* Cr₂HfAlN₄ (#10): PET-OMat-S (machine-learned potential) shear modulus (Hill average) 161.2 GPa, Young's modulus (Hill average) 399.9 GPa, Poisson's ratio (Hill average) 0.240, longitudinal speed of sound in a polycrystal 7.693 km/s, transverse speed of sound in a polycrystal 4.499 km/s, elastic Debye temperature 700.8 K
* Cu₂SnGeO₄ (#164): MACE-MPA-0 (machine-learned potential) shear modulus (Hill average) 29.84 GPa, Young's modulus (Hill average) 81.83 GPa, elastic constant C11 129.6 GPa, elastic constant C12 66.55 GPa, elastic constant C13 89.23 GPa, elastic constant C33 278.2 GPa
* cubic YSn₃: PET-OMat-S (machine-learned potential) shear modulus (Hill average) 15.61 GPa, Young's modulus (Hill average) 42.84 GPa, elastic constant C11 69.49 GPa, elastic constant C12 48.94 GPa, elastic constant C44 20.66 GPa, Poisson's ratio (Hill average) 0.372
* Ni₃AgMg₄ (#65): PET-OMat-S (machine-learned potential) shear modulus (Hill average) 32.07 GPa, Young's modulus (Hill average) 85.25 GPa
* HfW2VSi4 (Pm): PET-OMat-S (machine-learned potential) shear modulus (Hill average) 90.17 GPa, Young's modulus (Hill average) 233.1 GPa, Poisson's ratio (Hill average) 0.292, longitudinal speed of sound in a polycrystal 5.553 km/s, transverse speed of sound in a polycrystal 3.008 km/s, elastic Debye temperature 407.2 K
* β-gallium monosulfide: PBE+D3(BJ) shear modulus (Hill average) 21.49 GPa, Young's modulus (Hill average) 53.38 GPa, elastic constant C11 111.2 GPa, elastic constant C12 28.36 GPa, elastic constant C13 9.73 GPa [measured: C11 = 155 GPa (β, neutron scattering), C12 = 33 GPa, C13 = 15 GPa (295 K, ultrasound)]
* Sn2CO6 (C2): PBEsol shear modulus (Hill average) 14.61 GPa, Young's modulus (Hill average) 37.97 GPa, longitudinal speed of sound in a polycrystal 3.092 km/s, transverse speed of sound in a polycrystal 1.655 km/s, elastic Debye temperature 240.7 K
* ordered Ta₀.₅Nb₀.₅P (#187): PET-OMat-S (machine-learned potential) shear modulus (Hill average) 37.73 GPa, Young's modulus (Hill average) 105.0 GPa, elastic constant C11 198.2 GPa, elastic constant C12 141.9 GPa, elastic constant C13 148.2 GPa, elastic constant C33 186.5 GPa
* ordered Hg₀.₅Zn₀.₅Se (#186): PBEsol shear modulus (Hill average) 19.15 GPa, Young's modulus (Hill average) 51.58 GPa, elastic constant C11 78.91 GPa, elastic constant C12 44.27 GPa, elastic constant C13 39.75 GPa, elastic constant C33 101.0 GPa
* Al (Fm-3m), started as I4/mmm: EAM (force field) shear modulus (Hill average) 29.43 GPa, Young's modulus (Hill average) 78.43 GPa, elastic constant C11 112.7 GPa, elastic constant C12 60.75 GPa, elastic constant C44 32.00 GPa, energy relative to the fcc structure 0.00 meV/atom [measured: shear modulus = 26.2 GPa (fcc), Young's modulus = 72 GPa (fcc, 298 K), C11 = 108 GPa (fcc), C12 = 61.3 GPa (fcc), C44 = 28.3 GPa (at room temperature, on a single crystal)]
* ordered Mg₀.₅Zn₀.₅Au₃ (#123): PET-OMAD-S (machine-learned potential) shear modulus (Hill average) 26.25 GPa, Young's modulus (Hill average) 74.07 GPa, elastic constant C11 165.6 GPa, elastic constant C12 125.4 GPa, elastic constant C13 124.5 GPa, elastic constant C33 168.3 GPa
* Al₃PAsSb (#8): PBE+D4 shear modulus (Hill average) 39.06 GPa, Young's modulus (Hill average) 98.71 GPa, Poisson's ratio (Hill average) 0.264, Vickers hardness (empirical estimate) 5.898 GPa, longitudinal speed of sound in a polycrystal 5.822 km/s